According to vdW-DF3-opt2, AuLi4H3 (R-3m) has a theoretical density of 4.73 g/cc, an E_hull (compound itself excluded from the hull) of 57 meV atom⁻¹ and a total DOS at the Fermi energy of 0.08 per eV per atom. According to DFT-r2SCAN, CoYGe2 (Cmcm) has a cell volume per atom of 17.5 Å3/atom. According to DFT-r2SCAN, TmPS (Pnma) (remark: 4f moments left out) has a net magnetic moment μ of 0.00 Bohr magnetons per atom. At the DFT-HSE06 level, LiNaS (P4/nmm) shows a calculated minimum direct energy gap of 4.26 eV. At the evGW0 level, 3R-RhAgO2 shows a calculated band gap Eg of 1.28 eV. In the lab, RhAgO2 (R-3m) shows an optical gap of 1.7 eV (the onset of absorption, at an unstated temperature, by diffuse reflectance, on a powder in KBr). At the DFT-HSE06 level, TlPSe2S (Immm) shows a calculated band gap Eg of 1.86 eV. According to DFT-r2SCAN, Ti3CdB4 (P-6m2) has a ΔEf of -0.84 eV per atom. According to r2SCAN+rVV10 with independent particles and r2SCAN+rVV10's gap, NaSnAs (P63mc) has an ion-clamped dielectric constant within the independent-particle approximation (IPA) of 10.99 and a spread of the absorption onset energy E_onset between polarisations of 0.23 eV. According to DFT-r2SCAN, PaH2 (Fm-3m) has a net magnetic moment μ of 0.00 Bohr magnetons per atom. According to r2SCAN+rVV10, Cs2GeO3 (C2/m) has a net magnetic moment μ of 0.00 Bohr magnetons per atom. According to r2SCAN, from the optical spectrum, CdPtCa (Pnma) has a ħω_p (Drude) of 4.49 eV. At the DFT-r2SCAN level, Hg4Pd (Im-3m) shows an electron-phonon resistivity at 300 K of 25.9 micro-ohm cm. According to DFT-r2SCAN, Ir4RhFe (P4/mmm) has a r.m.s. velocity on the Fermi surface of 4.45 10⁵ m/s. At the at 0 K, r2SCAN level, VH2BO5 (Cc) shows a largest component of the clamped Pockels tensor of 16.87 pm/V, a constant-strain EO figure of merit n³r in the most favorable direction of 138.8 pm/V and a largest clamped electro-optic figure of merit n³r/ε with ε along the field of 15.68 pm/V. At the at 0 K, the Pockels tensor level, LiAsP2O7 (P-1) shows a largest component of the clamped Pockels tensor of 0.00 pm/V, a largest clamped electro-optic figure of merit n³r/ε with ε along the field of 0.00 pm/V and a constant-strain EO figure of merit n³r in the most favorable direction of 0.0 pm/V. According to DFT-HSE06, CdCl2-type NiI2 (R-3m) has a calculated minimum direct energy gap of 2.52 eV. Measurements on NiI2 (P-3m1) find a band gap of 1.76 eV (film, 2 layers, 2 K, scanning tunnelling spectroscopy).